Formula & Space group & System & Theory & Remark & Result & experimental value \\
\hline
Na2Li6CrO6 & P63cm & - & PBE+U & - & heat of formation -2.02 eV/atom & - \\
NiAs-type PtSb & P6$_{3}$/mmc, No. 194 & +1% (0001) biaxial strain & DFT-PBE & - & calculated bandgap energy 0.00 eV & unstrained PtSb (B8_1, P63/mmc): band gap = 0 eV (a metal, no gap) \\
monoclinic AgCuSnSe$_{3}$ & Cm, No. 8 & -1.5% strain applied along the [100] axis & DFT (LDA) & doubtful & near-Fermi-level density of states (DOS, window half-width ≈ 0.2 eV) 0.100 states/eV per atom & - \\
hexagonal AuMnP & P-62m, No. 189 & - & WC & - & near-Fermi-level density of states (DOS, window half-width ≈ 0.2 eV) 0.753 states/eV per atom; spin polarization around the Fermi energy -32.24 %; maximum atom-resolved spin moment 3.289 μ_B & - \\
TaNb3N4 & Pmm2 & -1.5% uniaxial strain along [010] & SCAN & doubtful & orientationally averaged effective hole mass (harmonic average) 0.171 m0 & - \\
cubic MgTlH$_{3}$ & Pm-3m, No. 221 & - & DFT (LDA) & doubtful: it includes the strain energy of another functional's geometry & heat of formation -0.02 eV/atom & - \\
TiSiO4 & P2 & - & DFT-PBEsol & - & average volume per atom 15.9 Å³/atom & - \\
tetragonal PbMgZr$_{2}$O$_{6}$ & P4/mmm, No. 123 & - & DFT-PBEsol & - & volumetric mass density 6.125 g/cm³; average nearest-neighbour interatomic distance 2.207 Å; unit cell dimension a 4.104 Å; unit cell dimension c 8.208 Å; ⟨d$_{NN}$⟩ (Mg site, 12-fold coordination) 2.851 Å & - \\
tetragonal Au$_{2}$O$_{2}$Se & I4/mmm, No. 139 & - & DFT (LDA) & without LO-TO splitting & highest Γ-point phonon frequency 402 cm^-1 & - \\
rock-salt zirconium carbide & Fm-3m, No. 225 & - & DFT-PBE & - & near-Fermi-level density of states (DOS, window half-width ≈ 0.2 eV) 0.153 states/eV per atom; mean magnitude of the group velocity on the Fermi surface 5.581 10⁵ m/s; modulus of rigidity (Hill average) 162.8 GPa; Young's modulus E in the Hill approximation 392.8 GPa; single-crystal elastic constant C11 461.4 GPa; single-crystal elastic constant C12 103.8 GPa & shear modulus = 172 GPa (single crystal, 298 K, carbon-deficient, C/Zr 0.89-0.94), Young's modulus = 407 GPa (cubic, 293 K, polycrystal average from single-crystal data), C11 = 472 GPa (single crystal, 298 K, carbon-deficient, ZrC0.89 to ZrC0.94), C12 = 98.7 GPa (single crystal, 298 K, carbon-deficient, ZrC0.89 to ZrC0.94) \\
tetragonal ordered Rb$_{0.5}$K$_{0.5}$Cl & P4/mmm, No. 123 & +1% strain applied along the [100] axis & DFT-r2SCAN & - & energy relative to the unstrained structure 0.187 meV per atom; uniaxial normal stress (compression negative) 0.176 GPa & - \\
orthorhombic MgHg$_{2}$O$_{3}$ & Cmc2$_{1}$, No. 36 & - & PBE+D3(BJ) & - & calculated bandgap energy 0.00 eV & - \\
corundum-type gallium oxide & - & +1.5% strain applied along the [1-100] axis & DFT (LDA) & - & energy relative to the unstrained structure 1.889 meV per atom; uniaxial normal stress (compression negative) 4.174 GPa & - \\
tetragonal WHfCN & P4/mmm, No. 123 & in the TiHfCN lattice & revPBE & - & near-Fermi-level density of states (DOS, window half-width ≈ 0.2 eV) 0.486 states/eV per atom; mean magnitude of the group velocity on the Fermi surface 6.497 10⁵ m/s & - \\
rhombohedral nickel(II) sulfide & - & +2% biaxial strain parallel to (0001), zero out-of-plane strain & PET-MAD-S 1.6 (machine-learned potential) & - & energy relative to the unstrained structure 9.349 meV per atom; mean in-plane stress σ$_{∥}$ (positive = tensile) 5.088 GPa & - \\
trigonal ordered Sn$_{0.25}$Ge$_{0.125}$Si$_{0.625}$ & P3m1, No. 156 & - & DFT-PBEsol & - & average volume per atom 23.6 Å³/atom & - \\
rhombohedral ordered PbS$_{0.5}$Se$_{0.25}$Te$_{0.25}$ & R3m, No. 160 & - & DFT-PBE & doubtful & orientationally averaged effective hole mass (harmonic average) 0.146 m0 & - \\
tetragonal Li$_{2}$PbNAs & P4/mmm, No. 123 & - & PET-OMAD-S (machine-learned potential) & - & modulus of rigidity (Hill average) 27.10 GPa; Young's modulus E in the Hill approximation 70.72 GPa; single-crystal elastic constant C11 98.67 GPa; single-crystal elastic constant C12 57.63 GPa; single-crystal elastic constant C13 25.86 GPa; single-crystal elastic constant C33 127.3 GPa & - \\
monoclinic ordered Mg$_{0.25}$Zn$_{0.75}$O & Cm, No. 8 & - & DFT (LDA) & - & average volume per atom 11.6 Å³/atom & - \\
monoclinic ordered Sn$_{0.25}$Ge$_{0.25}$Si$_{0.5}$O$_{2}$ & Pm, No. 6 & - & r2SCAN+D3(BJ)-ATM & - & average volume per atom 9.1 Å³/atom & - \\
L10 PdZn & P4/mmm & +1.6% uniaxial strain along [001] & rVV10 & - & near-Fermi-level density of states (DOS, window half-width ≈ 0.2 eV) 0.223 states/eV per atom; mean magnitude of the group velocity on the Fermi surface 11.19 10⁵ m/s; energy relative to the unstrained structure 0.758 meV per atom; uniaxial normal stress (compression negative) 1.180 GPa & - \\
cubic TlPbI$_{3}$ (thallium lead iodide) & Pm-3m, No. 221 & - & rSCAN & - & calculated bandgap energy 1.58 eV & TlPbI3 (Cmcm): band gap = 2.17 eV (single crystal, UV-vis-IR absorption spectroscopy) \\
tetragonal CdTeMoO$_{6}$ & P-42$_{1}$m, No. 113 & +2.4% (001) biaxial strain & rev-vdW-DF2 & - & average volume per atom 14.6 Å³/atom & unstrained CdTeMoO6 (P-421m): volume = 14.07 Å³/atom (293 K, diffraction) \\
NaNO2 & Imm2 & +1.6% uniaxial strain along [001], other dimensions held & DFT-PBEsol & - & lowest ω$_{opt}$(Γ) (< 0 if imaginary) 126.5 cm^-1; one-third of the trace of the high-frequency dielectric tensor 2.265; mean long-wavelength refractive index 1.505 & unstrained NaNO2 (Imm2): refractive index = 1.4125 (single crystal, along c, minimum deviation) \\